DFT results

BLYP run on tetragonal BaRu2GeP (I4mm, #107) (remark: doubtful: it includes the strain energy of another functional's geometry) finished: ΔEf = -0.66 eV per atom
PET-OMat-S+D3(BJ) (machine-learned potential) run on rhombohedral Sc6WO12 (R-3, #148), under 1.5 GPa pressure finished: mean atomic volume = 11.4 Å³ per atom [experiment: Sc6WO12 (R-3) at ambient pressure: volume 11.66 Å³/atom (diffraction)]